Simulation summary

According to PBE, calcium orthoplumbate (Ca2PbO4) (space group Pbam) has a cell volume per atom of 14.3 A^3/atom. In the lab, it shows a volume of 13.73 Å³/atom (diffraction).
At the PET-OMat-S (machine-learned potential) level, wurtzite SiGe (space group P63mc) shows a cell volume per atom of 21.9 A^3/atom.
At the SevenNet-l3i5 (machine-learned potential) level, stannite Cu2HgS4Sn shows a cell volume per atom of 21.9 A^3/atom.
At the MACE-MPA-0 (machine-learned potential) level, L21 Co2MnSb shows a cell volume per atom of 13.5 A^3/atom.
According to SevenNet-l3i5+D3(BJ) (machine-learned potential), low-temperature 4H-strontium manganite (-1.5% (001) biaxial strain) (remark: not the ground state) has a cell volume per atom of 11.8 A^3/atom. Measurements on unstrained SrMnO3 (P63/mmc) find a volume of 11.64 Å³/atom (diffraction).
At the PET-MAD-S 1.6+D3(BJ) (machine-learned potential) level, S4SnZr (space group P2/m) (external pressure of 0.5 GPa) shows a cell volume per atom of 22.6 A^3/atom.
According to PET-OMat-S (machine-learned potential), rock-salt HfN (space group Fm-3m) (at 1.5 GPa) has a cell volume per atom of 11.6 A^3/atom. When HfN (Fm-3m) at ambient pressure is measured, the volume is 11.53 Å³/atom (diffraction).
According to GFN1-xTB (tight binding), ordered Al0.5Ga0.5P0.625As0.375 (space group Cm) has a cell volume per atom of 22.1 A^3/atom.
At the SevenNet-0+D3(BJ) (machine-learned potential) level, HfO6SnSr2 (space group I4/m) ([110] axis strained uniaxially by -1%) shows a cell volume per atom of 13.5 A^3/atom.
According to r2SCAN, SnHgSTe (space group Pmm2) has a cell volume per atom of 28.3 A^3/atom.
At the PBEsol level, Cd5Se4Te (space group Imm2) shows a cell volume per atom of 29.3 A^3/atom.
At the PET-OMat-S (machine-learned potential) level, CuNiRu2 (space group Pmmm) shows a cell volume per atom of 12.7 A^3/atom.